| Compound | Space group | measured | Theory | Volume [A^3/atom] |
|---|---|---|---|---|
| tetragonal Au2LiSb2 | I4/mmm, #139 | - | DFT (PBE) | 25.7 |
| tetragonal lead orthosilicate | I4/mmm, #139 | Pb2SiO4 (C2): volume = 16.01 Å³/atom (diffraction) | DFT-LDA | 12.3 |